{"formula": "zeta-Ti4N3", "xc": "PET-MAD-S 1.6 (machine-learned potential)", "mean atomic volume [Å^3/atom]": 10.7}
{"formula": "Pb2SiGe2", "sg": "Cm", "xc": "PET-OMAD-S (machine-learned potential)", "ΔH_f [eV atom⁻¹]": 0.26}
{"formula": "SrVMnP2", "sg": "I-4m2, No. 119", "xc": "rVV10", "remark": "doubtful", "ΔH_f [eV atom⁻¹]": -0.79}
{"formula": "C13H6F3I2N", "sg": "P2_12_12_1, No. 19", "xc": "DFT (LDA)", "mean atomic volume [Å^3/atom]": 12.8, "measured": "volume = 13.91 Å³/atom (120 K, diffraction)"}
{"formula": "L12 Ni3In", "case": "+3% shear strain between [001] and [110]", "xc": "optB86b-vdW", "mean density of states in a window of roughly ±0.2 eV centred on E_F [states/eV per atom]": 1.042, "⟨v_F⟩ [10⁵ m/s]": 2.300, "spin polarization near the Fermi level [%]": -47.85, "largest on-site spin moment [μ_B]": 0.251, "energy difference ΔE with respect to the unstrained lattice [meV atom⁻¹]": 3.501, "τ [GPa]": 2.927}
{"formula": "C2H4O2SSe", "sg": "Pc, No. 7", "case": "at 4.5 GPa", "xc": "TM", "electron effective mass [mₑ]": 0.85}
{"formula": "Ag5BiO5", "sg": "C2/m, No. 12", "xc": "DFT (r2SCAN)", "mean density of states in a window of roughly ±0.4 eV centred on E_F [states/eV per atom]": 0.323}
{"formula": "MnNi5Fe2", "sg": "I4/mmm", "xc": "PET-OMat-S (machine-learned potential)", "G_Hill [GPa]": 85.05, "Young's modulus E in the Hill approximation [GPa]": 218.5, "stiffness matrix element C11 [GPa]": 219.4, "stiffness matrix element C12 [GPa]": 132.3, "stiffness matrix element C13 [GPa]": 141.3, "stiffness matrix element C33 [GPa]": 261.3}
{"formula": "CS14", "sg": "R-3m", "case": "at 3 GPa", "xc": "rVV10", "mean atomic volume [Å^3/atom]": 22.1, "measured": "CS14 (R-3m) at ambient pressure: volume = 25.30 Å³/atom (diffraction)"}
{"formula": "GaBN2", "sg": "R3m", "xc": "DFT (r2SCAN)", "remark": "without LO-TO splitting", "ω_max(Γ) [cm^-1]": 1072}
{"formula": "Rb2CdGeTe4", "sg": "I-42m", "xc": "DFT (PBEsol)", "harmonic mean of the directional hole effective masses [mₑ]": 0.722}
{"formula": "CoPtAgCu", "sg": "Pmm2, No. 25", "xc": "DFT (PBEsol)", "mean density of states in a window of roughly ±0.2 eV centred on E_F [states/eV per atom]": 1.015, "⟨v_F⟩ [10⁵ m/s]": 2.845, "spin polarization near the Fermi level [%]": -60.10, "G_Hill [GPa]": 53.54, "Young's modulus E in the Hill approximation [GPa]": 146.4, "largest on-site spin moment [μ_B]": 1.747}
{"formula": "Al3B3Sb4As2", "sg": "P3m1", "xc": "DFT (r2SCAN)", "Debye temperature (elastic) [K]": 369.4}
{"formula": "Ni3Bi", "sg": "I4/mmm, No. 139", "xc": "DFT (PBEsol)", "Debye temperature (elastic) [K]": 256.8}
{"formula": "MgMnW2O8", "sg": "P2, No. 3", "case": "spins 120° spiral", "xc": "DFT (PBEsol)", "mean nearest-neighbour distance [Å]": 1.883}
{"formula": "Mo4VSTe9", "sg": "Cm", "xc": "r²SCAN+rVV10", "mean density of states in a window of roughly ±0.4 eV centred on E_F [states/eV per atom]": 0.370}
{"formula": "Pb6SSeTe4", "sg": "Cm, No. 8", "case": "-3% biaxial strain in the (100) plane", "xc": "DFT (r2SCAN)", "mean atomic volume [Å^3/atom]": 31.4}
{"formula": "In2Al2PSb3", "sg": "P4mm, No. 99", "xc": "rMGGAC", "mean density of states in a window of roughly ±0.2 eV centred on E_F [states/eV per atom]": 0.400}
{"formula": "carbon tetrabromide (CBr4)", "sg": "I-42m, No. 121", "case": "at 1 GPa", "xc": "HISS+SOC", "calculated lowest direct band-gap energy E_dir [eV]": 4.645}
{"formula": "RaCrS2", "sg": "P4/nmm, No. 129", "xc": "hybrid DFT (HSE06)", "remark": "doubtful", "calculated band gap E_g [eV]": 0.86}
{"formula": "CuHfN2", "sg": "I41/amd", "xc": "DFT (PBEsol)", "mean density of states in a window of roughly ±0.2 eV centred on E_F [states/eV per atom]": 0.421}
{"formula": "Ba3RuFe2Se9", "sg": "P-3m1, No. 164", "xc": "OFR2", "mean density of states in a window of roughly ±0.4 eV centred on E_F [states/eV per atom]": 0.833, "spin polarization near the Fermi level [%]": -26.76, "largest on-site spin moment [μ_B]": 2.897}
{"formula": "chalcopyrite silver aluminum telluride", "xc": "DFT (PBEsol)", "electron effective mass [mₑ]": 0.10}
{"formula": "Fr3RbNa2BiAs", "sg": "P3m1", "xc": "DFT (PBEsol)", "ΔH_f [eV atom⁻¹]": -0.31}
{"formula": "TbOF", "sg": "Cmme", "xc": "DFT (r2SCAN)", "remark": "doubtful: the cell isn't fully relaxed", "total magnetic moment per atom [Bohr magnetons per atom]": 0.00}
{"formula": "Pb4SnSe5", "sg": "R-3m, No. 166", "case": "at 1.5 GPa", "xc": "GW (G0W0@r²SCAN)", "calculated lowest direct band-gap energy E_dir [eV]": 0.280}
{"formula": "Sr4Pd8Bi3Sb", "sg": "Fmm2, No. 42", "xc": "HSEsol", "mean density of states in a window of roughly ±0.4 eV centred on E_F [states/eV per atom]": 0.319}
{"formula": "Rb2Pb2PAs", "sg": "P3m1, No. 156", "xc": "DFT (PBEsol)", "ΔH_f [eV atom⁻¹]": -0.28}
{"formula": "CsTaSb2O8", "sg": "C2/m", "xc": "LAK", "remark": "doubtful", "electron effective mass [mₑ]": 0.95}
{"formula": "RbAlP", "sg": "C2/m, No. 12", "case": "-1.6% uniaxial strain along [010]", "xc": "TASK", "harmonic mean of the directional hole effective masses [mₑ]": 0.559}
{"formula": "sulfur (S)", "sg": "P2_1/c, No. 14", "case": "at 2 GPa", "xc": "r²SCAN+D3(BJ)", "remark": "doubtful", "harmonic mean of the directional hole effective masses [mₑ]": 1.207}
{"formula": "La4Ir3Si", "sg": "Pmm2", "case": "at 3 GPa", "xc": "DFT (r2SCAN)", "a [Å]": 4.176, "length of lattice vector b [Å]": 4.241, "cell length c [Å]": 10.77, "crystallographic density D_x [g cm⁻³]": 10.10, "mean nearest-neighbour distance [Å]": 2.801, "average Si-site bond length (2 nearest neighbors) [Å]": 2.486}